{"formula": "KNa5Bi2", "sg": "#166", "xc": "HSE06", "calculated least direct gap [eV]": 0.34}
{"formula": "rhombohedral yttrium oxyfluoride", "xc": "r2SCAN", "calculated least direct gap [eV]": 5.49, "lab value": "band gap 7.2 eV (powder)"}
{"formula": "lithium aluminum sulfate", "sg": "#5", "xc": "HSE06", "calculated least direct gap [eV]": 7.86}
{"formula": "KInSn2", "sg": "#19", "xc": "HSE06", "calculated least direct gap [eV]": 0.83}
{"formula": "SrCd2I6", "sg": "#162", "xc": "HSE06", "calculated least direct gap [eV]": 3.33}
{"formula": "Sc3Cu3Sb4", "sg": "#220", "xc": "HSE06", "calculated least direct gap [eV]": 0.64}
{"formula": "PbMnF6", "sg": "R-3m", "xc": "HSE06", "calculated least direct gap [eV]": 4.54}
{"formula": "Ba2LaInSe3S2", "sg": "#36", "xc": "PBE", "calculated least direct gap [eV]": 1.35}
{"formula": "Na2SrCdAs2", "sg": "#26", "xc": "HSE06", "calculated least direct gap [eV]": 0.72}
{"formula": "CsInBr3", "sg": "#14", "xc": "HSE06", "calculated least direct gap [eV]": 1.96}
{"formula": "Si3BN5", "sg": "#12", "xc": "r2SCAN", "calculated least direct gap [eV]": 4.77}
{"formula": "LiBeH3", "sg": "P-1", "xc": "r2SCAN", "calculated least direct gap [eV]": 4.89}
{"formula": "Cs2Li3I5", "sg": "#12", "xc": "HSE06", "calculated least direct gap [eV]": 4.96}
{"formula": "Na3CoO4", "sg": "#121", "xc": "r2SCAN", "calculated least direct gap [eV]": 1.23}
{"formula": "PaUO5", "sg": "Ima2", "xc": "r²SCAN+rVV10", "calculated least direct gap [eV]": 0.95}
{"formula": "Mn3Al4Cr2O12", "sg": "#141", "xc": "r²SCAN+U", "calculated least direct gap [eV]": 3.20}
{"formula": "Si3H8O(OH)2", "sg": "#1", "xc": "HSE06", "calculated least direct gap [eV]": 7.01}
{"formula": "HfW2O8", "sg": "C2", "xc": "r²SCANh", "calculated least direct gap [eV]": 4.27, "calculated band gap with spin-orbit coupling [eV]": 4.20, "density [g/cm³]": 8.43, "energy above competing phases [meV/atom]": 129}
{"formula": "Tl2Cd3Te4", "sg": "#134", "xc": "HSE06", "calculated least direct gap [eV]": 1.03}
{"formula": "CsSrHgSb", "sg": "#216", "xc": "HSE06", "calculated least direct gap [eV]": 1.59}
{"formula": "Ba2Mn3CoAs4", "sg": "P42/nnm", "xc": "r2SCAN", "calculated least direct gap [eV]": 0.24}
{"formula": "Sr2PtH6", "sg": "#64", "xc": "PBEsol", "calculated least direct gap [eV]": 0.97}
{"formula": "thallium indium diselenide", "sg": "#8", "xc": "HSE06", "calculated least direct gap [eV]": 2.10, "lab value": "TlInSe2 (TlSe type, I4/mcm): smallest direct gap 1.36 eV (single crystal, forbidden direct transition, extrapolated to zero pressure, optical absorption)"}
{"formula": "Bi2AlSe2BrCl4", "sg": "#2", "xc": "HSE06", "calculated least direct gap [eV]": 2.33}
{"formula": "SrBeGeO4", "sg": "P63", "xc": "HSE06", "calculated least direct gap [eV]": 5.73, "density [g/cm³]": 4.29, "energy above competing phases [meV/atom]": 39}
{"formula": "Li2Ga2O(BO3)2", "sg": "P21/m", "xc": "HSE06", "calculated least direct gap [eV]": 5.82, "density [g/cm³]": 3.12, "energy above competing phases [meV/atom]": 61}
{"formula": "BaCo2S3", "sg": "#63", "xc": "HSE06", "calculated least direct gap [eV]": 2.49}
{"formula": "Ba2CdSb2", "sg": "#72", "xc": "r2SCAN", "calculated least direct gap [eV]": 0.75}
{"formula": "SmI2Br", "sg": "#12", "xc": "HSE06", "remark": "4f levels left out", "calculated least direct gap [eV]": 3.64}
{"formula": "CsTa3O6(SeO3)2", "sg": "#164", "xc": "HSE06", "calculated least direct gap [eV]": 4.21, "density [g/cm³]": 5.89, "energy above competing phases [meV/atom]": -45}
{"formula": "MnNb2O6", "sg": "C2/m", "xc": "r²SCAN+U", "calculated least direct gap [eV]": 2.87}
{"formula": "lithium metasilicate", "sg": "#9", "xc": "r2SCAN", "calculated least direct gap [eV]": 6.16}